| compound | space group | case | method | remark | result | lab value |
|---|---|---|---|---|---|---|
| TiSi₃O₈ | C2, #5 | neutral O monovacancy (V_O) (site 1 of 4), 24-atom supercell | PBEsol | - | computed largest spacing between adjacent energy levels near the Fermi level 3.961 eV; computed HOMO-LUMO energy gap ΔEHL 3.961 eV | - |
| GaAl₃P₂As₂ | P3m1, #156 | neutral Al monovacancy (V_Al) (next to 1 As and 3 P), 32-atom supercell | DSH | - | computed largest spacing between adjacent energy levels near the Fermi level 1.566 eV; computed HOMO-LUMO energy gap ΔEHL 0.000 eV | - |
| SrSn2Ge2 | - | (11-20) film, about 10 Å thick (on the ordered crystal's own axes), with In for the outermost Sn | SOGGA | - | WF 3.6 eV | - |
| SnGeS3 | P21/c | sheet, 1 layer | r²SCAN+rVV10 | - | electron effective mass m* 0.51 m_0 | - |
| Ga7As6Sb | I-4m2 | neutral As vacancy (site 3 of 3), 28-atom cell, from the pure elements | PBEsol | - | defect formation enthalpy ΔHf 2.7 eV | - |
| SnSi2Ge3 | Pm | neutral Ge-on-Si antisite (site 2 of 4), 24-atom cell, from the pure elements | PBEsol | - | defect formation enthalpy ΔHf 0.0 eV | - |
| 2H-NbTe2 | P63/mmc | sheet, 1 layer | r²SCAN+rVV10 | - | near-Fermi-level density of states (DOS, window half-width ≈ 0.2 eV) 0.970 states/eV per atom | - |
| Cu3Au3Ag2In6Sn2 | Fmm2 | - | PET-MAD-S 1.6 (machine-learned potential) | - | formation energy from the elements 0.0 eV/atom | - |
| Ti8Fe6IrRh | I4/mmm | - | PBEsol | - | energy relative to the composition-weighted average of Ti₄Fe₃Rh and Ti₄Fe₃Ir in their P4/mmm forms -1.651 meV per atom; ν_VRH 0.332; speed of sound (longitudinal, polycrystalline) 6.245 km/s; polycrystalline shear wave velocity 3.130 km/s; θD^el 445.0 K | - |
| In₆PSb₅ | Pmm2, #25 | - | HSE06 | - | computed bandgap energy 0.2 eV | - |
| IrCoNi₂Al₄ (1 0 0) | I4mm, #107 | thickness t = 10.0 Å | HSE06 | - | computed bandgap energy 0.0 eV | - |
| Nb5TiC6 | C2/m | neutral C vacancy (site 2 of 2), 36-atom cell, from the pure elements | PBEsol | doubtful | defect formation enthalpy ΔHf 0.2 eV | - |
| Sc₉SbGe₆ | P6̄, #174 | dopants on nearby sites | r2SCAN | - | minimum distance between the two antimony atoms 3.161 angstrom | - |
| MnSe₂O₅ (0 0 1) | C2/c, #15 | thickness t = 12.7 Å | MACE-MPA-0 (machine-learned potential) | - | surface formation energy 0.2 J m-2 | - |
| Ba₂LaRuO₆ | R3̄, #148 | - | PBE0 | not the ground state | computed largest spacing between adjacent energy levels near the Fermi level 2.998 eV; computed HOMO-LUMO energy gap ΔEHL 2.998 eV; highest spin magnetic moment among all atomic sites 2.206 Bohr magnetons | Ba2LaRuO6 (P-1): ordered moment 1.96 μB (powder, for Ru, neutron diffraction) |
| FeCo5Al6 | Cmmm | (010) surface, 18.0 Å film | WC | - | computed bandgap energy 0.0 eV | - |
| VSn₂Se₆ | R3̄, #148 | 2D sheet, 1-layer slab | rVV10 | not the ground state; doubtful | WF 6.0 eV | - |
| Sr4CaCdPNBi2 | P4mm | - | SevenNet-l3i5 (machine-learned potential) | - | formation energy from the elements -0.8 eV/atom | - |
| La2ZrRh4Sb3 | P-4m2 | neutral Sb interstitial, 30-atom cell, from the pure elements | HSE06 | doubtful: it includes the strain energy of another functional's geometry | defect formation enthalpy ΔHf 2.5 eV | - |
| Nb₃Ru₄In | R3̄m, #166 | Zr on the Nb site (Zr_Nb) (8-fold site), 1 in every 12 substituted | r2SCAN | - | unit-cell parameter a 4.480 angstrom; lattice parameter c 22.03 angstrom; mean distance between the dopant and its 8 nearest neighbours 2.736 angstrom; lattice volume change on a per-atom basis 0.451 % | - |
| Hf₂Pt₈AlNi₅ | P1, #1 | large pair separation | PBEsol | doubtful | total spin magnetic moment of the cell 1.381 Bohr magnetons | - |
| Ca2RhIn3 | P63/mmc | - | PET-OMat-S (machine-learned potential) | without LO-TO splitting | ω_max(Γ) 199 1/cm | - |
| Pt₂Sn₃ | R3̄c, #167 | - | PBEsol | - | mean atomic volume 23 Å^3/atom | Pt2Sn3 (P63/mmc): volume 21.08 Å³/atom (diffraction) |
| M-yttrium orthotantalate | - | Mn on the Ta site (Mn_Ta), 1 in every 4 substituted | DD-RSH-CAM | - | computed largest spacing between adjacent energy levels near the Fermi level 3.468 eV; computed HOMO-LUMO energy gap ΔEHL 3.468 eV; total spin magnetic moment of the cell 2 Bohr magnetons; highest spin magnetic moment among all atomic sites 2.912 Bohr magnetons | undoped YTaO4 (C2/c): optical gap 5.0 eV (single crystal, absorption edge from Tauc plots of polarized transmittance) |